Simulation summary

## MnZn₂CoSe₄ (space group P4̄2m)
HSE06 results
cell parameter a: 5.797 Å
c-axis length: 5.783 Å
mass density: 4.790 g/cm3
average distance from each atom to its closest neighbor: 2.519 Å
minimum first-shell coordination distance d_min of Se: 2.511 Å
maximum distance from Se to its first-shell neighbors: 2.545 Å

## TiSi₂C₃ (space group P3m1), at 15 GPa
r2SCAN results
cell parameter a: 3.077 Å
c-axis length: 7.704 Å
mass density: 3.681 g/cm3
average distance from each atom to its closest neighbor: 1.871 Å
minimum first-shell coordination distance d_min of C: 1.841 Å
maximum distance from C to its first-shell neighbors: 2.032 Å

## 2H-CrS₂
HSE06+D3 results
cell parameter a: 2.978 Å
c-axis length: 12.52 Å
mass density: 4.009 g/cm3
average distance from each atom to its closest neighbor: 2.247 Å
minimum first-shell coordination distance d_min of S: 2.247 Å
maximum distance from S to its first-shell neighbors: 2.247 Å

## SnSi₂ (space group I4̄m2), at 4 GPa
r2SCAN results
cell parameter a: 4.039 Å
c-axis length: 17.24 Å
mass density: 4.130 g/cm3
average distance from each atom to its closest neighbor: 2.452 Å
minimum first-shell coordination distance d_min of Si: 2.377 Å
maximum distance from Si to its first-shell neighbors: 2.538 Å

## La₃AlO (space group Pm3̄m)
r2SCAN results
cell parameter a: 5.032 Å
mass density: 5.990 g/cm3
average distance from each atom to its closest neighbor: 2.725 Å
mean interatomic distance between oxygen and its 6 nearest neighbouring atoms: 2.516 Å
observed: a = 5.032 Å (X-ray powder diffraction)

## LaIBr₂ (space group Cmc2₁), +2% uniaxial strain along [100]
r2SCAN+D3(BJ) results
cell parameter a: 4.380 Å
unit-cell edge length b: 13.38 Å
c-axis length: 9.534 Å
mass density: 5.062 g/cm3
average distance from each atom to its closest neighbor: 3.093 Å
minimum first-shell coordination distance d_min of I: 3.313 Å

## PdGeS₄ (space group P2/m), at 4 GPa
r2SCAN+rVV10 results
cell parameter a: 5.906 Å
unit-cell edge length b: 3.408 Å
c-axis length: 5.704 Å
mass density: 4.725 g/cm3
average distance from each atom to its closest neighbor: 2.361 Å
minimum first-shell coordination distance d_min of Pd: 2.365 Å

## Ga₂Al₂P₃As (space group Pmm2)
r2SCAN results
cell parameter a: 3.904 Å
unit-cell edge length b: 3.904 Å
c-axis length: 11.02 Å
mass density: 3.572 g/cm3
average distance from each atom to its closest neighbor: 2.382 Å

## In₅GaAs₃PSb₂ (space group P1), -2.4% biaxial strain in the (010) plane
r2SCAN results
cell parameter a: 6.003 Å
unit-cell edge length b: 6.301 Å
c-axis length: 9.476 Å
mass density: 5.581 g/cm3
average distance from each atom to its closest neighbor: 2.565 Å
minimum first-shell coordination distance d_min of Ga: 2.405 Å

## PbSi₅ (space group C2/m), -1.2% biaxial strain in the (001) plane
r2SCAN results
cell parameter a: 17.41 Å
unit-cell edge length b: 3.949 Å
c-axis length: 8.054 Å
mass density: 4.280 g/cm3
average distance from each atom to its closest neighbor: 2.382 Å
minimum first-shell coordination distance d_min of Pb: 2.588 Å

## ordered InSe₀.₇₅S₀.₂₅ (space group R3m), at 1.5 GPa
r2SCAN+D3(BJ) results
cell parameter a: 3.945 Å
c-axis length: 48.76 Å
mass density: 5.519 g/cm3
average distance from each atom to its closest neighbor: 2.597 Å
minimum first-shell coordination distance d_min of S: 2.534 Å
maximum distance from S to its first-shell neighbors: 2.534 Å

## TaNb₂C₂ (space group R3̄m)
r2SCAN results
cell parameter a: 3.151 Å
c-axis length: 22.48 Å
mass density: 10.07 g/cm3
average distance from each atom to its closest neighbor: 2.194 Å

## chalcopyrite ZnGeAs₂
r2SCAN results
cell parameter a: 5.673 Å
c-axis length: 11.20 Å
mass density: 5.304 g/cm3
average distance from each atom to its closest neighbor: 2.444 Å
minimum nearest-neighbour distance for Zn: 2.449 Å
observed: a = 5.672, c = 11.153 Å (chalcopyrite, 298 K), density 5.32 g/cm³ (chalcopyrite)

## SbNS₂Cl₆ (space group Immm), at 1 GPa
HSE06+D3 results
cell parameter a: 6.987 Å
unit-cell edge length b: 7.854 Å
c-axis length: 9.168 Å
mass density: 2.724 g/cm3
average distance from each atom to its closest neighbor: 2.102 Å
minimum first-shell coordination distance d_min of S: 1.474 Å
observed: SbNS2Cl6 (Immm): a = 7.07, b = 7.976, c = 9.299 Å (diffraction, on the paper's own axes)

## ZrIrCu (space group Cmcm)
r2SCAN results
cell parameter a: 4.185 Å
unit-cell edge length b: 9.192 Å
c-axis length: 5.103 Å
mass density: 11.74 g/cm3
average distance from each atom to its closest neighbor: 2.629 Å

## AsSeCl (space group C2/m), at 3 GPa
rVV10 results
cell parameter a: 12.04 Å
unit-cell edge length b: 3.720 Å
c-axis length: 6.394 Å
mass density: 4.486 g/cm3
average distance from each atom to its closest neighbor: 2.642 Å
minimum first-shell coordination distance d_min of Se: 2.575 Å

## Ba₂CuAu (space group P6₃/mmc), -0.75% uniaxial strain along [1-100]
r2SCAN results
cell parameter a: 4.596 Å
mass density: 5.818 g/cm3
average distance from each atom to its closest neighbor: 3.003 Å
minimum first-shell coordination distance d_min of Au: 2.654 Å
maximum distance from Au to its first-shell neighbors: 2.664 Å
average lateral strain: 0.218 %

## Mg3ZnO4 (space group P4/nmm)
r2SCAN results
cell parameter a: 2.984 Å
c-axis length: 16.86 Å
mass density: 4.476 g/cm3
average distance from each atom to its closest neighbor: 2.098 Å
minimum first-shell coordination distance d_min of O: 2.084 Å
maximum distance from O to its first-shell neighbors: 2.138 Å

## TlIn₃Br₄ (space group Cmmm)
r2SCAN results
cell parameter a: 9.390 Å
unit-cell edge length b: 13.29 Å
c-axis length: 4.699 Å
mass density: 4.920 g/cm3
average distance from each atom to its closest neighbor: 3.316 Å

## Pb₃HgSeTe₃ (space group Amm2)
r2SCAN results
cell parameter a: 4.573 Å
unit-cell edge length b: 12.25 Å
c-axis length: 9.634 Å
mass density: 7.900 g/cm3
average distance from each atom to its closest neighbor: 2.917 Å

## Sc₃GeSe₂ (space group Immm)
PBEsol results
cell parameter a: 3.830 Å
unit-cell edge length b: 5.404 Å
c-axis length: 11.53 Å
mass density: 5.085 g/cm3
average distance from each atom to its closest neighbor: 2.681 Å

## Pt3Ag2Cu (space group P-3m1), +1% uniaxial strain along [11-20]
r2SCAN results
cell parameter a: 2.769 Å
c-axis length: 13.71 Å
mass density: 15.67 g/cm3
average distance from each atom to its closest neighbor: 2.695 Å
minimum first-shell coordination distance d_min of Pt: 2.621 Å
maximum distance from Pt to its first-shell neighbors: 2.886 Å

## ordered Sc₀.₅Al₀.₅N (space group Pmc2₁)
PBEsol results
cell parameter a: 3.397 Å
unit-cell edge length b: 6.102 Å
c-axis length: 4.517 Å
mass density: 3.546 g/cm3
average distance from each atom to its closest neighbor: 1.937 Å
minimum first-shell coordination distance d_min of Al: 1.872 Å

## Cd4SnSe5 (space group I4/mmm)
r2SCAN results
cell parameter a: 4.066 Å
c-axis length: 28.74 Å
mass density: 6.734 g/cm3
average distance from each atom to its closest neighbor: 2.831 Å

## FeSbS (space group P2₁/c)
r2SCAN results
cell parameter a: 6.015 Å
unit-cell edge length b: 5.906 Å
c-axis length: 5.996 Å
mass density: 7.063 g/cm3
average distance from each atom to its closest neighbor: 2.309 Å
angle β between the conventional lattice vectors a and c: 112.2 °
observed: a = 6.049, b = 5.934, c = 6.051 Å (single crystal, single-crystal X-ray diffraction, on the paper's own axes), density 6.978 g/cm³ (gudmundite, 298 K, X-ray diffraction)

## MnGa₄ (space group Im3̄m), +2% biaxial strain in the (111) plane
r2SCAN results
cell parameter a: 5.633 Å
mass density: 6.206 g/cm3
average distance from each atom to its closest neighbor: 2.430 Å
minimum first-shell coordination distance d_min of Ga: 2.395 Å
maximum distance from Ga to its first-shell neighbors: 2.454 Å
strain perpendicular to the (111) plane: -0.728 %
observed: unstrained MnGa4 (cubic PtHg4 type, Im-3m): a = 5.596 Å (300 K, powder X-ray diffraction)

## Mg₂Ge₄Te₂SSe₃ (space group Cm)
PBEsol results
cell parameter a: 20.59 Å
unit-cell edge length b: 3.998 Å
c-axis length: 6.972 Å
mass density: 5.281 g/cm3
average distance from each atom to its closest neighbor: 2.691 Å
angle β between the conventional lattice vectors a and c: 108.9 °

## VIr₂Zn (space group P4/mmm), +1% biaxial strain in the (001) plane
r2SCAN results
cell parameter a: 2.854 Å
c-axis length: 6.761 Å
mass density: 15.10 g/cm3
average distance from each atom to its closest neighbor: 2.616 Å
minimum first-shell coordination distance d_min of Ir: 2.599 Å
maximum distance from Ir to its first-shell neighbors: 2.854 Å

## FeCo₂Ga₃ (space group P4/mmm)
PBEsol results
cell parameter a: 2.843 Å
c-axis length: 8.519 Å
mass density: 9.232 g/cm3
average distance from each atom to its closest neighbor: 2.454 Å

## SiS (space group Cmc2₁), +1% biaxial strain in the (010) plane
rVV10 results
cell parameter a: 3.390 Å
unit-cell edge length b: 13.32 Å
c-axis length: 4.013 Å
mass density: 2.205 g/cm3
average distance from each atom to its closest neighbor: 2.187 Å
minimum first-shell coordination distance d_min of S: 2.187 Å
observed: unstrained SiS (phase not stated): density 1.853 g/cm³ (288 K)

## L12 Ni3Co (space group Pm-3m)
r2SCAN results
cell parameter a: 3.488 Å
maximum distance from Co to its first-shell neighbors: 2.467 Å

## AgCu2PS4 (space group Pmn21)
r2SCAN results
cell parameter a: 7.634 Å
unit-cell edge length b: 6.268 Å
c-axis length: 6.175 Å
mass density: 4.430 g/cm3
average distance from each atom to its closest neighbor: 2.183 Å
minimum first-shell coordination distance d_min of P: 2.077 Å
observed: a = 7.632, b = 6.292, c = 6.176 Å (single crystal, 293 K, single-crystal X-ray diffraction, on the paper's own axes)